DFT results

Calculations on tetragonal Ba2Zn (I4/mmm) with DFT-PBEsol yield a G-modulus of 11 GPa and a tensile modulus of 26 GPa.
Calculations on NaTiTa2N4 (R-3m) with DFT-r2SCAN yield a bulk modulus B0 of 194 GPa.
With DFT-r2SCAN, we obtain for G-phase Mg6Ni16Si7 a G-modulus of 85 GPa and a tensile modulus of 218 GPa.
With DFT-r2SCAN, we obtain for rhombohedral Pd2GaSn3 (R3m) a G-modulus of 22 GPa and a tensile modulus of 62 GPa.
With DFT-HSE06, we obtain for δ-YDS (Pnma) a theoretical energy gap of 7.02 eV.
Calculations on the FeB-type hafnium monosilicide(210) surface with DFT-r2SCAN yield a WF of 4.15 eV.
Calculations on monoclinic MoFe7As16 (P2/m) with DFT-r2SCAN yield a formation energy from the elements of -0.11 eV/atom.
Calculations on hexagonal HfNbGe (P63/mmc) with DFT-r2SCAN yield a G-modulus of 25 GPa and a tensile modulus of 71 GPa.
With r2SCAN+D4, we obtain for tetragonal Bi2OS2 (P4/nmm) a theoretical smallest valence-to-conduction band separation at the same k-point of 1.10 eV. Experimentally, it has an optical gap of 0.99 eV (from a Tauc plot that assumes a direct transition, at an unstated temperature, by diffuse reflectance, on a powder).
Calculations on tetragonal ScAsS (P4/nmm) with DFT-r2SCAN yield a ρ_calc of 4.62 g/cm3, an energy relative to competing phases of 59 meV per atom, an atomization energy per atom of 4.80 eV/atom and a DOS at EF of 0.08 per eV per atom.
With DFT-HSE06, we obtain for trigonal Y2AlSiSe4 (P-3m1) a formation energy from the elements of -1.48 eV/atom.
With HSE06 (on a learned potential's structures, which DFT didn't relax again where its forces were small, with any size correction from that potential's own relaxations, and in HSE06's lattice), we obtain for orthorhombic yttrium oxyborate (Pnma) (ion: Cu, by: interstitial, directions: 1) a HSE06 migration barrier of interstitial Cu along the lowest-energy path of 1.78 eV.
Calculations on tetragonal Ta5Mo2C5 (I4/mmm) with DFT-r2SCAN yield a bulk modulus B0 of 313 GPa.
With evGW0 from r2SCAN, we obtain for tetragonal Li2MgGeSe4 (I-4) a lowest direct quasiparticle bandgap at the evGW₀ level of 4.11 eV.
With DFT-r2SCAN, we obtain for the (001) surface of Sr29La2O32 (C2/m) a surface energy σ of 0.61 J/m².
With DFT-r2SCAN, we obtain for the orthorhombic Li2MgNi2CuAs3(140) surface (Amm2) (spin-restricted) a surface energy σ of 0.93 J/m².